formula & space group & case & measured & functional & remark & electrical resistivity at 300 K [μΩ·cm] \\
\hline
YRuPO & #129 & - & - & DFT (r2SCAN) & - & 48 \\
BaCuSn & #44 & - & - & DFT (r2SCAN) & doubtful & 65 \\
W2IrCo & I4/mmm & - & - & DFT-PBEsol & - & 8 \\
PdNiGa & P4/nmm & - & - & DFT-PBEsol & - & 10 \\
Ru$_2$IrNi$_2$Al$_5$ & #99 & +3% uniaxial strain along [100] & - & DFT-PBEsol & - & 13 \\
Ti$_2$TaAu & #40 & - & - & DFT-PBEsol & - & 37 \\
YScHf & #107 & - & - & DFT-PBEsol & - & 97 \\
Ag3Al & Pmm2 & - & Ag3Al (P4332): resistivity = 36.4 μΩ cm (298 K) & DFT-PBEsol & - & 7 \\
Ta$_3$W$_5$ & #119 & - & - & DFT (r2SCAN) & - & 5 \\
Ti$_4$GaC$_2$P & #187 & - & - & DFT-PBEsol & - & 24 \\
AuIn2 & C2/c & - & AuIn2 (Fm-3m): resistivity = 8 μΩ cm (295 K, quoted from Jan et al.) & DFT-PBEsol & - & 14 \\
CaZrSb & #129 & - & - & DFT-PBEsol & - & 23 \\
Ta$_3$NbHf$_2$C$_6$ & #156 & on the lattice of Ta3NbTi2C6 & - & DFT (r2SCAN) & - & 19 \\
CoPd2Si6 & P-3m1 & on the lattice of CoNi2Si6 & - & DFT-PBEsol & - & 12 \\
Ru$_2$CuNi & #25 & on the lattice of Ru2PtNi & - & DFT (r2SCAN) & - & 18 \\
Zr3AgAl3Si2 & P-62m & - & - & DFT-PBEsol & doubtful & 251 \\
Hf$_4$SnC$_2$Se & #187 & - & - & DFT (r2SCAN) & - & 21 \\
Ca$_2$PdCu & #225 & - & - & DFT-PBEsol & - & 13 \\
ordered Ba$_{0.5}$Ca$_{0.5}$Si$_2$ & #119 & - & - & DFT (r2SCAN) & - & 39 \\
RuCu$_3$ & #187 & - & - & DFT (r2SCAN) & - & 17 \\
RhNiP & #216 & - & - & DFT (r2SCAN) & - & 11 \\
Zr2N & P42/mnm & - & - & DFT (r2SCAN) & - & 28 \\
Ca$_2$AuGa & #225 & - & - & DFT-PBEsol & - & 14 \\
Ru$_2$Cu & #139 & - & - & DFT (r2SCAN) & - & 7 \\
Ta4GaC2As & P-6m2 & - & - & DFT-PBEsol & - & 18 \\
WGeSi & #12 & - & - & DFT (r2SCAN) & - & 16 \\
V-Pd-Al compound VPdAl₂ & No. 123 & - & - & DFT-PBEsol & - & 17 \\
ZrW$_2$AlC$_2$ & #194 & - & - & DFT (r2SCAN) & - & 86 \\
La$_3$GeTe$_2$ & #164 & - & - & DFT-PBEsol & - & 32 \\
Nb$_3$MoRu$_2$ & #65 & - & - & DFT (r2SCAN) & - & 30 \\
Ti$_2$CuSn & #123 & - & - & DFT-PBEsol & - & 23 \\
BaMgZn$_2$Al$_2$ & #164 & - & - & DFT-PBEsol & - & 30 \\